C2H12BI3N2 (P21/m): theory against experiment

Volume
- calculated, r2SCAN+rVV10: 13.44 Å³/atom
- measured: 13.89 Å³/atom (93 K, diffraction)